First-principles data

Ni4Be2GeSi in P4/mmm was studied in r2SCAN meta-GGA, where its magnetic moment equals 0.00 μ_B/atom.

Within Boltzmann equation in r2SCAN, BeSnP₂ in P4̄m2, No. 115 (temperature: 300, grain: 20) is found to have an average lattice thermal conductivity at room temperature from the Boltzmann transport equation with r2SCAN of 44.10 W/(m·K), a lowest principal lattice thermal conductivity at room temperature from the phonon Boltzmann equation with r2SCAN force constants of 29.79 W/(m·K), a κL,max/κL,min at room temperature (r2SCAN, BTE) of 1.72, a mean relative phonon linewidth at room temperature (BTE, r2SCAN) of 0.41 %, a fractional contribution of intermode tunnelling to κph at room temperature from the phonon Boltzmann equation in r2SCAN of 0.07 % and a direction-averaged κL (r2SCAN, 300 K, 20 nm grains) of 7.68 W/(m·K).

Ga₈Ge₂As₈H₉Cl₈F in P3m1, No. 156 was studied in r2SCAN meta-GGA, where its computed Kane energy EP of the lowest direct interband transition equals 4.06 eV.

In the lab, ZnGeP2 (chalcopyrite, I-42d) shows a thermal conductivity of 36 W/(m K) (single crystal). ZnGeP₂ in Pna2₁, No. 33 (temperature: 300) was studied in Boltzmann equation in r2SCAN, where its κl,avg at room temperature (r²SCAN) equals 38.4 W/(m·K), its lowest principal lattice thermal conductivity at room temperature from the phonon Boltzmann equation with r2SCAN force constants equals 37.42 W/(m·K), its κL,max/κL,min at room temperature (r2SCAN, BTE) equals 1.05, its mean relative phonon linewidth at room temperature (BTE, r2SCAN) equals 0.76 % and its fractional contribution of intermode tunnelling to κph at room temperature from the phonon Boltzmann equation in r2SCAN equals 0.42 %.

Within r2SCAN meta-GGA, zinc-blende AlP in F4̄3m, No. 216 is found to have an atomic volume of 20.5 Å³ per atom.

Measurements on ZnGa2Te4 (alloy, I-42m) find a bulk modulus of 39.8 GPa (295 K, diamond-anvil X-ray diffraction to 12.1 GPa). Within r2SCAN+rVV10, defect chalcopyrite ZnGa2Te4 in I-4 is found to have a K0 of 37 GPa.

RuZn₅ in Immm, No. 71 was studied in DFT (PBEsol), where its magnetic moment equals 0.00 μ_B/atom.

Within r2SCAN meta-GGA, MgNi₃Rh₃P₄ in P6̄m2, No. 187 is found to have a ΔHf of -0.69 eV atom⁻¹.

AlTaN₂(101̄1) surface in P6₃/mmc, No. 194 was studied in r2SCAN meta-GGA, where its surface energy σ equals 2.59 J/m^2.

Measurements on CaGa2O4 (Pna21) find a volume of 12.69 Å³/atom (diffraction). CaGa₂O₄ in Pna2₁, No. 33 was studied in r2SCAN meta-GGA, where its atomic volume equals 13.0 Å³ per atom.

Within r2SCAN, at 300 K with vibrations, Mg₃MoO₆ in R3, No. 146 is found to have a r2SCAN volume at room temperature including vibrational effects of 10.61 Å³ per atom.

Lu₂Sc₄SiS₅ in C2/m, No. 12 was studied in r2SCAN meta-GGA, where its K0 equals 96 GPa.

Within r2SCAN meta-GGA, ordered Mg₂.₅Zn₀.₅Ga(411) surface in I4/mcm, No. 140 is found to have an electron work function of 3.73 eV.

Within TASK, LiIn₂GaAs₂Se₂ in P4̄m2, No. 115 is found to have a computed energy gap of 1.58 eV.

Within r2SCAN+U, Ni7GeO12 in R3 is found to have a site magnetic moment (max.) of 1.62 μB, a magnetisation μ0M of 0.51 T and an E(lowest non-FM order) − E(FM) of 1 meV per magnetic atom.

Within r2SCAN+U with independent particles and r2SCAN+U's gap, where absorption reaches 1 per μm, FeRhO3 in R3c (gap: own, wavelength: 589, thickness: 500) (remark: by direct transitions alone, 0.05 eV above the indirect gap) is found to have a photon energy at which the absorption coefficient reaches 1 μm⁻¹ of 1.61 eV.

Within r2SCAN+rVV10, ordered CdSb₀.₅As₀.₅(010) surface in Pca2₁, No. 29 is found to have an ionization energy of 4.88 eV.

Within r2SCAN, harmonic, Ca4ZnSi7 in P-6m2 is found to have a softest optical mode frequency at the Γ point (r2SCAN, negative for an unstable mode) of 62 1/cm, a max. phonon frequency at q = 0 (r2SCAN, without NAC) of 454 1/cm, an ω_min at cell-doubling q-points (r2SCAN, negative if imaginary) of 48 1/cm, a max. imag. phonon freq. (r2SCAN, listed as negative, 0 if none) of 0 1/cm, a highest frequency in the r²SCAN phonon dispersion of 454 1/cm and a r2SCAN phonon frequency averaged over all modes of 217 1/cm.

Bi₂Ge₂O₇ in P2₁/c, No. 14 was studied in r2SCAN meta-GGA, where its shear modulus μ equals 29 GPa and its modulus of elasticity equals 69 GPa.

Within r2SCANh, of the electrons alone, at long wavelengths, Li₂Sn₂TeSe₂ in R3̄m, No. 166 is found to have a birefringence Δn of 0.655 and a n of 3.546.

BePo in P6₃mc, No. 186 was studied in r2SCAN meta-GGA, where its ΔHf equals -0.12 eV atom⁻¹.

Within r2SCAN meta-GGA, Cu9Be4AuSi4B2S20 in I-4 is found to have a calculated density of 4.04 g/cm^3, an energy relative to competing phases of 45 meV/atom and an atomisation energy per atom of 4.22 eV atom⁻¹.

CdPdO₃ in Cmcm, No. 63 was studied in r2SCAN+rVV10, where its calculated density equals 8.07 g/cm^3 and its atomisation energy per atom equals 3.73 eV atom⁻¹.

Within a fit to the RPA's screening (on r2SCAN's bands), MgAl₂SiN₄ in Pc, No. 7 is found to have an inverse screening length μ of 1.39 Å⁻¹.